crystal & symmetry & theory & remark & result & experiment \\
\hline
Rb₃SiTe₃ & C2/m & DFT-r2SCAN & - & magnetic moment 0.00 μB per atom & - \\
Cs₂OsBr₆ (cesium osmium bromide) & I4/mmm & DFT-HSE06 & - & calculated band gap 1.42 eV & - \\
Mn-Ni-Cu-Al compound Mn₂NiCuAl₂ & C2/m & DFT-r2SCAN & - & magnetic moment 0.00 μB per atom & - \\
Au₂Sn₂O₃ (gold tin oxide) & Pmn2₁ & r²SCAN+rVV10 & - & magnetic moment 0.00 μB per atom & - \\
LaCu₃O₆ (lanthanum copper oxide) & P3̄m1 & DFT-r2SCAN & - & volume 12.8 Å³ per atom & - \\
HgF2 & Cmce & DFT-r2SCAN & - & volume 14.2 Å³ per atom & HgF2 (Fm-3m): volume = 14.17 Å³/atom (diffraction) \\
Gd₄O₅ (gadolinium oxide) & P3̄m1 & DFT-r2SCAN & the magnetic order is undecided & largest atomic moment 7.60 μB; magnetisation 0.31 T; size of the spin polarisation at Fermi level 39 %; lead of parallel spins over the best other order -6 meV per magnetic atom & - \\
hexagonal LiZnSb & P63mc & G0W0 with spin-orbit coupling & - & calculated band gap 0.94 eV & - \\
antiperovskite BiCa₃N & - & r²SCAN+rVV10 & - & volume 23.1 Å³ per atom & volume = 23.36 Å³/atom (diffraction) \\
MoS₃ (molybdenum sulfide) & P1 & r²SCAN+rVV10 & - & volume 21.2 Å³ per atom & - \\
CuGe2O5 & P2/m & DFT-r2SCAN & - & largest atomic moment 0.61 μB; magnetisation 0.00 T; lead of parallel spins over the best other order -41.9 meV per magnetic atom & - \\
Fe₃InGaO₆ (iron indium gallium oxide) & P1 & r²SCAN+U & - & largest atomic moment 3.33 μB; magnetisation 0.00 T; lead of parallel spins over the best other order -71 meV per magnetic atom & - \\
CaGeMn₂N₄ & I4̄2m & DFT-r2SCAN & the magnetic order is undecided & largest atomic moment 3.10 μB; magnetisation 0.00 T & - \\
CoSn2O2F3 & P21/c & r²SCAN+U+rVV10 & - & density 5.52 g/cm³ & - \\
CaCoCrSe₆V & P1̄ & DFT-r2SCAN & - & formation energy -0.96 eV per atom & - \\
GeSe₃ & C2/m & r²SCAN+rVV10 & - & volume 29.3 Å³ per atom & - \\